At the DFT (LDA) level, WMoSi4 in Cmme shows an electronic density of states near the Fermi level (within about 0.4 eV) of 0.124 states/eV per atom.
According to DFT-PBE, Hf3Nb5C2N6 in Amm2 has an electronic density of states near the Fermi level (within about 0.4 eV) of 0.355 states/eV per atom.
According to DFT-r2SCAN, HfGeSi in P2 (at p = 8 GPa) (remark: doubtful) has an electronic density of states near the Fermi level (within about 0.4 eV) of 0.280 states/eV per atom.
According to DFT (LDA), ordered Ta0.5Nb0.5Co2 in P-6m2 (treated as non-magnetic) has an electronic density of states near the Fermi level (within about 0.4 eV) of 1.504 states/eV per atom.
At the DFT-PBEsol level, Hf5CuSn3 in P63/mcm shows an electronic density of states near the Fermi level (within about 0.4 eV) of 0.705 states/eV per atom.
According to LAK, Ag7AuIn4 in P-6m2 (at p = 8 GPa) has an electronic density of states near the Fermi level (within about 0.4 eV) of 0.200 states/eV per atom.
At the WC level, ordered Hf0.75Ti0.25W2 in R3m shows an electronic density of states near the Fermi level (within about 0.4 eV) of 0.479 states/eV per atom.
At the DFT-PBEsol level, W2Mo5N7 in P-6m2 (biaxial ε∥ = +1%, (0001) plane) shows an electronic density of states near the Fermi level (within about 0.4 eV) of 0.551 states/eV per atom, a strain-induced change in total energy of 4.292 meV atom⁻¹ and an average in-plane normal stress (+ tensile, − compressive) of 6.935 GPa.
According to rev-vdW-DF2, Fe5B2P in I4/mcm has an electronic density of states near the Fermi level (within about 0.4 eV) of 0.971 states/eV per atom, a near-EF spin polarization of -39.98 % and a largest local spin magnetic moment μ_spin of 1.718 μ_B. As measured, it has an ordered moment of 1.73 μB (tetragonal, for Fe, magnetization).
At the PBE+D3(BJ) level, WMo2ReS8 in Imm2 (biaxial ε∥ = +2.4%, (010) plane) (remark: doubtful) shows an electronic density of states near the Fermi level (within about 0.4 eV) of 0.266 states/eV per atom.
According to DFT-r2SCAN, RuCu9Al2 in P-3m1 (at 5 GPa) has an electronic density of states near the Fermi level (within about 0.4 eV) of 0.444 states/eV per atom.
According to LAK, Hf6ZrN7 in C2/m (+2.4% biaxial strain in the (001) plane) has an electronic density of states near the Fermi level (within about 0.4 eV) of 0.312 states/eV per atom.
According to LAK, ZrMn4Al8 in I4/mmm (at p = 4 GPa) has an electronic density of states near the Fermi level (within about 0.4 eV) of 0.468 states/eV per atom.
According to LAK, Mg7V in I4/mmm (+2.4% biaxial strain in the (110) plane) has an electronic density of states near the Fermi level (within about 0.4 eV) of 0.448 states/eV per atom and a largest local spin magnetic moment μ_spin of 2.800 μ_B.
At the DFT-PBE level, CoS2 in Pa-3 (no spin) shows an electronic density of states near the Fermi level (within about 0.4 eV) of 0.762 states/eV per atom.
At the rSCAN level, Pb3SnC2 in P-3m1 shows an electronic density of states near the Fermi level (within about 0.4 eV) of 0.390 states/eV per atom.
According to DFT-PBE, Cr3NaN in P-4m2 has an electronic density of states near the Fermi level (within about 0.4 eV) of 0.711 states/eV per atom and a largest local spin magnetic moment μ_spin of 2.451 μ_B.
At the DFT-PBEsol level, simple cubic Ge shows an electronic density of states near the Fermi level (within about 0.4 eV) of 0.463 states/eV per atom and a frequency of the highest optical mode at Γ in the computed cell of 150.8 cm^-1.
According to r2SCAN+D3(BJ), ordered Sn0.5Ge0.5Si2P4 in Pm has an electronic density of states near the Fermi level (within about 0.4 eV) of 0.153 states/eV per atom.
At the DFT-PBEsol level, arsenopyrite-type CoSb2 (uniaxial [100] strain of +2.4%, laterally clamped) shows an electronic density of states near the Fermi level (within about 0.4 eV) of 0.309 states/eV per atom, a strain-induced change in total energy of 7.155 meV atom⁻¹ and a stress along the uniaxial loading direction (positive for tension) of 4.881 GPa.
At the DFT-PBEsol level, Mo4Cr2CN5 in P3m1 (-1.2% biaxial strain in the (0001) plane) shows an electronic density of states near the Fermi level (within about 0.4 eV) of 0.528 states/eV per atom, a strain-induced change in total energy of 6.009 meV atom⁻¹ and an average in-plane normal stress (+ tensile, − compressive) of -8.495 GPa.
At the DFT-PBEsol level, ordered NbAs0.375P0.625 in Cm (biaxial ε∥ = +1%, (001) plane) (remark: doubtful: the average over energy may be far from the value at the Fermi level itself, and can even change the other way) shows an electronic density of states near the Fermi level (within about 0.4 eV) of 0.279 states/eV per atom.
At the DFT-PBEsol level, Th2Co17 in R-3m (+3% uniaxial strain along [11-20], other dimensions held) shows an electronic density of states near the Fermi level (within about 0.4 eV) of 1.248 states/eV per atom, a near-EF spin polarization of -60.78 %, a largest local spin magnetic moment μ_spin of 1.623 μ_B, a strain-induced change in total energy of 10.10 meV atom⁻¹ and a stress along the uniaxial loading direction (positive for tension) of 8.351 GPa.
At the DFT-PBEsol level, Se2MoO9 in Cmmm (remark: doubtful) shows an electronic density of states near the Fermi level (within about 0.4 eV) of 0.269 states/eV per atom.
According to DFT-PBEsol, TiCo6Ge6 in P6/mmm has an electronic density of states near the Fermi level (within about 0.4 eV) of 0.794 states/eV per atom.
According to DFT-PBE, Ti5Mo2C3N4 in Cm has an electronic density of states near the Fermi level (within about 0.4 eV) of 0.411 states/eV per atom.
According to DFT-r2SCAN, Al4N3Sb in P3m1 (remark: doubtful: the cells may differ in a second way, such as a distortion that only some of them made, so their differences needn't come from the stated change) has an electronic density of states near the Fermi level (within about 0.4 eV) of 0.110 states/eV per atom.
According to DFT-PBE, Si6C5Ge in Cm ((001)-plane biaxial strain: +2.4%, cell clamped out of plane) has an electronic density of states near the Fermi level (within about 0.4 eV) of 0.078 states/eV per atom and an average in-plane normal stress (+ tensile, − compressive) of 9.453 GPa.
At the MS2 level, Cr3GeO8 in Pmmm shows an electronic density of states near the Fermi level (within about 0.4 eV) of 0.228 states/eV per atom, a near-EF spin polarization of 99.86 % and a largest local spin magnetic moment μ_spin of 2.232 μ_B.
At the DFT (LDA) level, C14 Laves phase TiFe2 in P63/mmc (biaxial ε∥ = -1.6%, (0001) plane) shows an electronic density of states near the Fermi level (within about 0.4 eV) of 1.268 states/eV per atom, a near-EF spin polarization of -2.98 %, a largest local spin magnetic moment μ_spin of 0.531 μ_B, a strain-induced change in total energy of 8.517 meV atom⁻¹ and an average in-plane normal stress (+ tensile, − compressive) of -7.362 GPa. Experiment gives TiFe2 (P63/mmc) an ordered moment of 1.4 μB (for Fe, the largest, on the 6h site, at 4 K).
According to DFT (LDA), TlSbSTe in Pmm2 (remark: doubtful) has an electronic density of states near the Fermi level (within about 0.4 eV) of 0.495 states/eV per atom.
According to DFT-PBEsol, NbZr3O8 in I4/mmm (remark: doubtful) has an electronic density of states near the Fermi level (within about 0.4 eV) of 0.333 states/eV per atom.